## V5C2N3 (R-3m), at 8 GPa
vdW-DF-cx results
DOS within ~0.2 eV of EF: 0.601 states/eV per atom

## ZrSiO4 (F-43m)
PET-OMat-S (machine-learned potential) results
remark: without LO-TO splitting
highest phonon wavenumber at q = 0 (without LO–TO splitting): 1040 cm-1
experiment: ZrSiO4 (zircon, tetragonal, I41/amd): highest zone-centre phonon 1008 cm⁻¹ (Raman spectroscopy)

## Ba2CoWO6 (Fm-3m)
PBE+U results
volume: 13.8 Å³ per atom
experiment: volume 13.30 Å³/atom (diffraction)

## Pb3ZrSn2O9 (Pmm2)
DFT-PBEsol results
wavenumber of the lowest-lying optical phonon at the Brillouin zone centre (negative if imaginary): -68.72 cm-1
relative permittivity εr (electronic contribution, averaged over directions): 6.073
static refractive index n(0) averaged over directions: 2.464

## Fe2AsBr (P-6m2), no spin
optB88-vdW results
DOS within ~0.4 eV of EF: 1.531 states/eV per atom

## Ga2AlPAs2 (I-4m2)
TPSS results
hole effective mass (harmonic mean over directions): 0.182 m0

## K2CuBiBr6 (Fm-3m), at 2 GPa
RPBE results
effective mass of electrons: 0.29 m0

## In2Ga2SbAs3 (R3m)
DFT-PBE results
calculated Eg: 0.00 eV

## Sb2Se3, ultrathin sheet
DFT-PBE results
calculated smallest valence-to-conduction band gap at the same k-point: 0.882 eV

## zinc-blende BeSe, +2% uniaxial strain along [110]
MS2 results
volume: 17.2 Å³ per atom

## Sn3SiC4 (P-43m)
DFT-PBE results
remark: without LO-TO splitting
highest phonon wavenumber at q = 0 (without LO–TO splitting): 672 cm-1

## LiPb2LaTi4O12 (I4/mmm)
SevenNet-l3i5 (machine-learned potential) results
formation enthalpy: -2.64 eV/atom

## Li3CoP2O8 (P21/m)
PBE+U results
volume: 10.1 Å³ per atom

## 2H-Ag, +1.5% biaxial strain in the (11-20) plane, other dimensions held
DFT (LDA) results
calculated Eg: 0.00 eV
experiment: unstrained Ag (Fm-3m): band gap 0 eV (a metal, no gap)

## SrCaPCl (P4/mmm)
PET-MAD-S 1.6 (machine-learned potential) results
wavenumber of the lowest-lying optical phonon at the Brillouin zone centre (negative if imaginary): 72.49 cm-1

## La3ScO6 (P3m1)
DFT-PBEsol results
volume: 14.7 Å³ per atom

## Sn2SiGeO8 (Imm2)
DFT-PBEsol results
volume: 10.4 Å³ per atom

## Ge2NPO (Cc), +1.2% biaxial strain in the (001) plane
DFT-PBEsol results
maximum first-shell P–neighbour separation r_max: 2.311 Å
strain along the (001) plane normal: -0.190 %

## PbCu2S2 (I4/mmm)
PET-OMat-S (machine-learned potential) results
remark: without LO-TO splitting
highest phonon wavenumber at q = 0 (without LO–TO splitting): 263 cm-1

## Sb2Te3, ultrathin sheet
DFT-PBE results
CBM depth below vacuum: 4.38 eV

## In4S3Se3 (R32), -3.6% biaxial strain in the (10-10) plane, other dimensions held
DFT-PBE results
remark: doubtful: the gap is so narrow that the bands may be crossed or inverted
calculated smallest valence-to-conduction band gap at the same k-point: 0.162 eV

## Ca2AlTaO6 (P4/mmm)
DFT (LDA) results
incompressibility: 202 GPa

## GeInSb3S7 (P3m1)
r2SCAN+rVV10 results
effective mass of electrons: 0.25 m0

## cubic PbTiO3 (Pm-3m), started as Pm-3m
LDA+U results
calculated Eg: 1.93 eV

## BaCa2Sb2 (P-3m1), on the lattice of BaCa2Bi2
HSE06@PBE results
calculated smallest valence-to-conduction band gap at the same k-point: 2.201 eV

## SrCaScGeO6 (F-43m)
DFT-PBE results
DOS within ~0.2 eV of EF: 0.473 states/eV per atom

## PtPdSi (Amm2), +1.6% biaxial strain in the (001) plane
DFT-PBEsol results
DOS within ~0.2 eV of EF: 0.223 states/eV per atom
strain energy per atom: 4.182 meV atom⁻¹
mean in-plane stress σ∥ (positive = tensile): 2.981 GPa

## MnCoNi6 (R-3m)
MACE-MPA-0 (machine-learned potential) results
wavenumber of the lowest-lying optical phonon at the Brillouin zone centre (negative if imaginary): 94.43 cm-1

## Ge2CO6 (C2)
PBE0@PBE results
calculated Eg: 6.50 eV

## MnP-type PdSi
DFT-PBE results
DOS within ~0.2 eV of EF: 0.239 states/eV per atom

## Al3PAs2 (P3m1), -0.5% biaxial strain in the (0001) plane
DFT-PBEsol results
strain along the (0001) plane normal: 0.276 %

## Ba2RuCoO6 (P3m1)
PBE+U results
magnetic moment per atom: 0.36 μB/atom